Calculated properties

[r2SCAN+D3(BJ)] HfSnSe4 (space group P-3m1), As substituting for Se (next to 3 Sn), 1 in 16: lattice parameter a = 3.769 Å, c = 12.54 Å, mean distance between the dopant and its 3 nearest neighbours = 2.718 Å, lattice volume change on a per-atom basis = -0.061 %
[r2SCAN] Ti4RuNi3Si4 (space group Pm), Sb substituting for Si (site 4 of 4), 1 in 8: lattice parameter a = 6.243 Å, length of lattice vector b = 3.733 Å, c = 7.090 Å, mean distance between the dopant and its 9 nearest neighbours = 2.637 Å, lattice volume change on a per-atom basis = 3.178 %
[r2SCAN] K2Pb2O3 (space group I2_13), Bi-for-Pb substitution (BiPb), 1 in 8: lattice parameter a = 8.434 Å, mean distance between the dopant and its 3 nearest neighbours = 2.129 Å, lattice volume change on a per-atom basis = -0.576 %
[r2SCAN] In5Al2P7 (space group P1), Si-for-In substitution (SiIn) (site 2 of 5), 1 in 10: lattice parameter a = 4.095 Å, length of lattice vector b = 7.008 Å, c = 12.11 Å, mean distance between the dopant and its 4 nearest neighbours = 2.288 Å, lattice volume change on a per-atom basis = -2.012 %
[r2SCAN] TiCoSi (space group P-62m): lattice parameter a = 5.974 Å, c = 3.704 Å
[r2SCAN] Mg2LaAs2 (space group P-3m1), K substituting for La, 1 in 9: lattice parameter a = 4.383 Å, c = 7.299 Å, mean distance between the dopant and its 6 nearest neighbours = 3.229 Å, lattice volume change on a per-atom basis = 0.736 %
[r2SCAN] InAl3P4 (space group Pm), B substituting for Al (site 2 of 3), 1 in 12: lattice parameter a = 6.400 Å, length of lattice vector b = 3.886 Å, c = 6.770 Å, mean distance between the dopant and its 4 nearest neighbours = 2.058 Å, lattice volume change on a per-atom basis = -3.172 %
[r2SCAN] Ta3Pd (space group Pm-3n): lattice parameter a = 5.165 Å
[HSE06] PtS (space group P4_2/m), Ca-for-Pt substitution (CaPt) (site 3 of 3), 6.25% Ca: lattice parameter a = 6.485 Å, c = 6.683 Å, mean distance between the dopant and its 4 nearest neighbours = 2.643 Å, lattice volume change on a per-atom basis = 2.978 %
[r2SCAN] Pt2AgSe3 (space group P-3m1): lattice parameter a = 7.420 Å, c = 5.250 Å, ρ_calc = 9.749 g/cm3, mean NN distance = 2.521 Å, average bond length from Se to its 3 closest atoms = 2.484 Å
[r2SCAN] CdHg2STe2 (space group Cm), Li-for-Cd substitution (LiCd), 1 in 6: lattice parameter a = 7.719 Å, length of lattice vector b = 13.33 Å, c = 7.337 Å, mean distance between the dopant and its 4 nearest neighbours = 2.624 Å, lattice volume change on a per-atom basis = -1.257 %
[r2SCAN] CuSbF6 (space group Fm-3m), Ti-for-Sb substitution (TiSb), 1 in 4: lattice parameter a = 7.988 Å, mean distance between the dopant and its 6 nearest neighbours = 1.900 Å, lattice volume change on a per-atom basis = -2.867 %
[PBEsol] MgCeCu2 (space group P6_3/mmc): lattice parameter a = 4.557 Å, c = 8.285 Å, ρ_calc = 6.497 g/cm3, mean NN distance = 2.715 Å, minimum interatomic distance = 2.655 Å [experimental value: a = 4.657, c = 8.654 Å (polycrystal, X-ray diffraction)]
[r2SCAN] GaAl5N3P3 (space group P3m1), Ge-for-P substitution (GeP) (next to 4 Al), 1 in 12: lattice parameter a = 3.468 Å, c = 17.28 Å, mean distance between the dopant and its 4 nearest neighbours = 2.365 Å, lattice volume change on a per-atom basis = 0.270 %
[r2SCAN] Al5P2Sb3 (space group Imm2): lattice parameter a = 4.164 Å, length of lattice vector b = 20.95 Å, c = 5.852 Å
[PBEsol] Nb2Mn3Ge (space group P63/mmc), Bi substituting for Ge, 25% Bi: lattice parameter a = 4.876 Å, c = 8.013 Å, mean distance between the dopant and its 6 nearest neighbours = 2.614 Å, lattice volume change on a per-atom basis = 3.253 %
[r2SCAN] MgScPt (space group P31m), Pd-for-Pt substitution (PdPt) (next to 6 Mg and 3 Sc), 1 in 18: lattice parameter a = 7.092 Å, c = 3.901 Å, mean distance between the dopant and its 9 nearest neighbours = 2.744 Å, lattice volume change on a per-atom basis = 0.015 %
[r2SCAN] PtNiCu2Al6 (space group P3m1), In substituting for Al (site 6 of 6), 1 in 24: lattice parameter a = 4.155 Å, c = 9.962 Å, mean distance between the dopant and its 11 nearest neighbours = 2.819 Å, lattice volume change on a per-atom basis = 1.208 %
[PBEsol] Ba3Ca (space group C2/m): lattice parameter a = 8.411 Å, length of lattice vector b = 8.411 Å, c = 12.87 Å
[r2SCAN] Hf3Zr3AuSb2 (space group P31m): lattice parameter a = 7.745 Å, c = 3.787 Å
[PBEsol] TeSe2, two-dimensional crystal: lattice parameter a = 3.894 Å, length of lattice vector b = 5.140 Å, z_max − z_min of the atomic positions = 1.803 Å
[r2SCAN] Sr2PtH4 (space group I4/mmm): lattice parameter a = 3.832 Å, c = 13.99 Å
[r2SCAN] Cu2MoCl6, two-dimensional crystal: lattice parameter a = 6.318 Å, z_max − z_min of the atomic positions = 2.869 Å
[r2SCAN] Ru4Rh (space group P-3m1), Au substituting for Ru (site 4 of 4), 4.17% Au: lattice parameter a = 2.708 Å, c = 21.51 Å, mean distance between the dopant and its 12 nearest neighbours = 2.721 Å, lattice volume change on a per-atom basis = 0.863 %